How well do first-principles methods describe strontium vanadate chlorapatite (Sr5V3O12Cl)?

Volume: experiment: 15.70 Å³/atom (diffraction) | calculated: r2SCAN 15.72 Å³/atom